Simulation summary

According to DFT-r2SCAN, SrTiInSi2 (space group Cmc21) has a calculated band gap of 0.00 eV. According to DFT-r2SCAN, Ti2MoN4 (space group P63/mmc, hexagonal) has a calculated band gap of 0.34 eV. According to DFT-r2SCAN, AuGeNbO5 (space group Pbca, orthorhombic) has a calculated band gap of 1.15 eV. At the DFT-HSE06 level, Se4Br2 (space group C2, monoclinic) shows a calculated band gap of 1.29 eV. At the DFT-r2SCAN level, HfNbFe4 (space group F-43m, cubic) shows a calculated band gap of 0.00 eV. According to DFT-r2SCAN, AlZr3N5 (space group P21/m) has a calculated band gap of 1.24 eV. According to r²SCAN+U, CuRhTiO4 (space group P4122, tetragonal) has a calculated band gap of 1.13 eV. At the r²SCAN+rVV10 level, ZnGa2As2 (space group P-3m1, trigonal) shows a calculated band gap of 0.00 eV. According to DFT-r2SCAN, Ti4B2N (space group P-3m1, trigonal) has a calculated band gap of 0.00 eV. According to r²SCAN+rVV10, LaIrCl (space group P4/nmm, tetragonal) has a calculated band gap of 0.00 eV. According to DFT-r2SCAN, MgHfVN3 (space group C2/m, monoclinic) has a calculated band gap of 0.00 eV. At the r²SCAN+rVV10 level, Cu2SnTaTe5 (space group C2, monoclinic) (remark: without spin-orbit coupling) shows a calculated band gap of 0.00 eV. According to DFT-HSE06, NaLi3Ca3B21AsF (space group P4/mmm, tetragonal) has a calculated band gap of 0.00 eV. Experimentally, HoVO4 (I41/amd) has a band gap of 3.79 eV (optical absorption). At the DFT-HSE06 level, HoVO4 (space group P4/nbm, tetragonal) (remark: 4f levels left out) shows a calculated band gap of 3.72 eV. At the DFT-r2SCAN level, Rb4K2CdP2Te (space group R-3m) shows a calculated band gap of 1.21 eV. According to DFT-HSE06, Ca2Mg3CdNiS7 (space group P1, triclinic) has a calculated band gap of 3.03 eV. At the r²SCANh level, GaTi4SbO12 (space group Fdd2, orthorhombic) shows a calculated band gap of 3.17 eV. According to DFT-r2SCAN, BaSO4 (space group P-43m, cubic) has a calculated band gap of 5.87 eV. According to r²SCAN+rVV10, TcClF3 (space group P21/c) has a calculated band gap of 1.64 eV. According to an optimally tuned hybrid with spin-orbit coupling, PbHg2F6 (space group Cmce, orthorhombic) has a calculated band gap of 4.04 eV. According to r²SCANh, BaCo2O3 (space group Fdd2, orthorhombic) has a calculated band gap of 2.86 eV. According to DFT-r2SCAN, Ge3MoN3 (space group P-1) has a calculated band gap of 0.00 eV. According to DFT-HSE06, Al2(CN2)3 (space group R-3c, rhombohedral) has a calculated band gap of 4.19 eV. According to DFT-HSE06, CaMg2Se3 (space group I4/mmm, tetragonal) has a calculated band gap of 3.00 eV. In experiments on Mn3Pt (cubic L1_2, Pm-3m), the band gap is 0 eV (metallic, no gap). According to DFT-r2SCAN, Mn3Pt (space group P-4m2, tetragonal) has a calculated band gap of 0.00 eV. At the DFT-HSE06 level, Ge3N4 (space group Cm, monoclinic) shows a calculated band gap of 1.49 eV. According to r²SCAN+rVV10, GeBPO5 (space group P1, triclinic) has a calculated band gap of 0.48 eV. At the DFT-HSE06 level, Hf7Co6Cu2Sb8 (space group Imm2, orthorhombic) shows a calculated band gap of 1.07 eV. At the r²SCANh level, FePO4 (space group P-1, triclinic) shows a calculated band gap of 3.60 eV. According to HSEsol, Pb2SbBr (space group R-3m, rhombohedral) has a calculated band gap of 0.00 eV. According to DFT-HSE06, Co3Mn4SiO13(OH)3 (space group P1, triclinic) has a calculated band gap of 2.54 eV. According to DFT-r2SCAN, Mn3MoN4 (space group P63/mmc, hexagonal) has a calculated band gap of 0.00 eV.